Calculated properties

Q: What does PBE0 give for Ba5(BO3)3F (Pnma)?
A: The theoretical least direct gap is 6.35 eV.
Experimentally, it has an optical gap of 5.42 eV (orthorhombic, Sr5(BO3)3F type, single crystal, 80 K, optical absorption).

Task: estimate the PBE0 result for cubic aluminium arsenide.
Answer: elastic constant C33 117 GPa, elastic constant C44 57.7 GPa and elastic constant C66 57.7 GPa
Experiment gives AlAs (F-43m) a C44 of 57 GPa (zincblende, 298 K).

Task: estimate the HSE06 with spin-orbit coupling result for Ag2I3O11V (Pbca) (geometry: r2SCAN-rVV10).
Answer: theoretical band gap 2.05 eV

Q: What does G0W0@r2SCAN, plus r2SCAN's shift by spin-orbit coupling give for pyrite-type zinc disulfide (geometry optimized with r2SCAN)?
A: The theoretical least direct gap is 3.10 eV.

Task: estimate the QSGW result for indium sesquitelluride (In2Te3) (Imm2) (geometry: r2SCAN-rVV10).
Answer: theoretical band gap 1.36 eV
Experiment gives In2Te3 (F-43m) a band gap of 1.2 eV.

Q: What does HSEsol give for scheelite strontium tungsten oxide (I41/a) (remark: the highest of several in any direction)?
A: The LO phonon at Γ is 932 cm⁻¹.

Task: estimate the OFR2 result for Ru2Si3 (Pbcn).
Answer: formation energy -0.58 eV per atom

Q: What does PBE+D3 give for geikielite (MgTiO3) (R-3) (remark: the highest polar mode's)?
A: The TO phonon at Γ is 699 cm⁻¹.

Task: estimate the G0W0@PBE result for Ba2InTe5Y (Cmc21) (geometry: r2SCAN-rVV10).
Answer: theoretical band gap 1.55 eV
Measurements on Ba2InTe5Y (Cmc21) find a band gap of 1.36 eV (powder, diffuse reflectance).

Task: estimate the PET-OMAD, Reuss's bound at 300 K, on a structure that the potential relaxed and DFT didn't result for MgAl2O4 spinel (Fd-3m).
Answer: bulk modulus 178 GPa
When it is measured, the bulk modulus is 193 GPa (normal spinel, literature compression study).

Task: estimate the r2SCAN0 result for body-centered cubic trisilver phosphate.
Answer: theoretical least direct gap 2.97 eV

Task: estimate the rVV10 result for NaCl-type terbium(III) nitride.
Answer: formation energy -1.76 eV per atom
As measured, it has a formation enthalpy of -350 kJ/mol, or -1.8 eV/atom (powder, 298 K, oxide melt solution calorimetry).

Q: What does vdW-DF-cx give for Mo3Ni2O8 (P63mc) (remark: in its own antiferromagnetic order)?
A: The magnetic moment is 0.00 μB per atom.

Q: What does PET-OMATPES (a learned potential that was trained on r2SCAN), at its own relaxed structure and not DFT's give for dimercury sulfate (Hg2SO4) (P2/c)?
A: The formation energy is -1.02 eV per atom.
Experimentally, Hg2SO4 (P2/c) has a formation enthalpy of -741.99 kJ/mol (298 K).

Task: estimate the rev-vdW-DF2 result for defect chalcopyrite mercury gallium sulfide (I-4).
Answer: volume 22.7 Å³ per atom
In experiments on HgGa2S4 (I-4), the volume is 22.21 Å³/atom (diffraction).

Task: estimate the revTPSS result for Ag2NbP2S8 (Pnma) (remark: it relaxed far from the starting structure).
Answer: lattice constant a 12.448 Å, lattice constant b 26.505 Å and lattice constant c 6.767 Å
In experiments on it, a = 12.219, b = 26.372, c = 6.752 Å (diffraction, on the paper's own axes).